Computed values

According to HISS, Mg3Ni5O8 in R-3m (remark: not the ground state) has a calculated widest gap near the Fermi level of 4.686 eV, a calculated gap between filled and empty levels of 4.686 eV and a largest spin moment on one atom of 1.779 μB.

At the HSE06 level, the point defect Na_{Rb} in F5KORb2V in I4mm, No. 107 (1 in 6) (remark: doubtful) shows a calculated widest gap near the Fermi level of 3.812 eV.

At the HSEsol level, the point defect v_{Se} (q = 0) (site 6 of 6) in a sheet of ordered PtS0.5Se1.5 (36-atom cell) shows a calculated widest gap near the Fermi level of 0.990 eV and a calculated gap between filled and empty levels of 0.990 eV.

According to PBEsol, a neutral In vacancy (site 2 of 4) in In4AlP2As3 in P1 (30-atom cell) (remark: doubtful) has a calculated widest gap near the Fermi level of 0.360 eV.

At the r2SCAN+D3(BJ)-ATM level, the point defect In_{Mg} in wolframite-type magnesium tungstate (1 in 4) shows a calculated widest gap near the Fermi level of 3.643 eV and a calculated gap between filled and empty levels of 0.000 eV. Experimentally, undoped MgWO4 (wolframite, monoclinic, P2/c) has a band gap of 4.06 eV.

According to HSE06, In2Ga6P7As in R3m has a calculated widest gap near the Fermi level of 1.686 eV and a calculated gap between filled and empty levels of 1.686 eV.

At the r2SCAN+rVV10 level, Fe substituting for Zn (site 2 of 3) in Mg4CdZn3O8 in P3m1 (1 in 12) (remark: doubtful: the moment doesn't fit the electron count, so bands are partly filled on this k-mesh) shows a calculated widest gap near the Fermi level of 1.095 eV and a calculated gap between filled and empty levels of 0.000 eV.

At the DD-RSH-CAM level, the point defect v_{Si} (q = 0) in GeMg2O6Si in P21/c, No. 14 (40-atom cell) (remark: doubtful) shows a calculated widest gap near the Fermi level of 3.614 eV.

At the r²SCAN level, the point defect v_{H} (q = 0) in AsF6H2LiO in Imma, No. 74 (44-atom cell) shows a calculated widest gap near the Fermi level of 3.192 eV and a calculated gap between filled and empty levels of 2.467 eV.

According to HSE12s, the point defect Te_{i} (q = 0) in Hg4SeTe4Zn in I-4, No. 82 (30-atom cell) has a calculated widest gap near the Fermi level of 0.763 eV and a calculated gap between filled and empty levels of 0.763 eV.

According to HSE06, Cu substituting for Sn in SnS2 in Fd-3m (6.25% Cu) (remark: doubtful) has a calculated widest gap near the Fermi level of 0.786 eV. Experiment gives undoped SnS2 (2H, P-3m1) a band gap of 2.2 eV (indirect).

According to HSE06, the point defect Pb_{Sr} (10-fold site) in tristrontium silicate (Sr3SiO5) in I4/mcm, No. 140 (1 in 12) has a calculated widest gap near the Fermi level of 4.844 eV and a calculated gap between filled and empty levels of 4.844 eV.